Calculated properties

Crystal & Symmetry & Case & experiment & Method & Remark & Result \\
\hline
cubic perovskite CsF3Mg & - & - & - & LDA & - & directionally averaged hole effective mass (harmonic mean) 1.303 m_e \\
PtAu & P-6m2 & - & - & GGA-PBE & doubtful & near-Fermi-level density of states (DOS, window half-width ≈ 0.2 eV) 0.489 states/eV per atom \\
orthorhombic MgO7Zn6 & Imm2 & - & - & MACE-MPA-0 (machine-learned potential) & - & volume 12.4 Å³ per atom \\
Ta2NbC3 & P-3m1 & at 6 GPa & - & PW91 & - & density of states at the Fermi level 0.283 states/eV per atom \\
tetragonal C5Hf4Zr & I4/mmm & - & - & WC & - & near-Fermi-level density of states (DOS, window half-width ≈ 0.2 eV) 0.137 states/eV per atom \\
ScTaO4 & P-4m2 & - & - & GGA-PBE & - & directionally averaged hole effective mass (harmonic mean) 1.304 m_e \\
MgZn2O3 & P63mc & - & MgZn2O3 (alloy, P63mc): band gap 3.99 eV (film, optical transmission) & PBE0 & - & computed Eg 3.70 eV \\
rhombohedral Pb4SSe3 & R-3m & +2% uniaxial strain along [11-20], other dimensions held & - & SevenNet-0 (machine-learned potential) & - & strain energy per atom 2.405 meV per atom; uniaxial stress (+ tensile, − compressive) 1.282 GPa \\
tetragonal CoCuLa2Sb4 & P-4m2 & - & - & revPBE & doubtful & E_form -0.60 eV/atom \\
cubic GeMnPd2 & Fm-3m & on the lattice of MnCo2Ge & - & PW91 & - & near-Fermi-level density of states (DOS, window half-width ≈ 0.2 eV) 0.529 states/eV per atom; mean Fermi speed 4.963 10⁵ m/s; spin polarization P close to the Fermi level -33.55 %; maximum site-projected spin moment 3.207 μB \\
trigonal C3Si2Sn & P3m1 & - & - & vdW-DF-C09 & doubtful: it includes the strain energy of another functional's geometry & E_form 0.25 eV/atom \\
orthorhombic Ag2AlCu2 & Immm & -1.2% biaxial strain in the (100) plane & - & r²SCAN & - & cell parameter a 2.859 Å; b-axis lattice constant 3.634 Å; cell parameter along the c axis 13.79 Å; ρ_calc 8.574 g/cm³; mean distance to the closest neighbouring atom 2.637 Å; minimum first-shell distance around Al 2.722 Å \\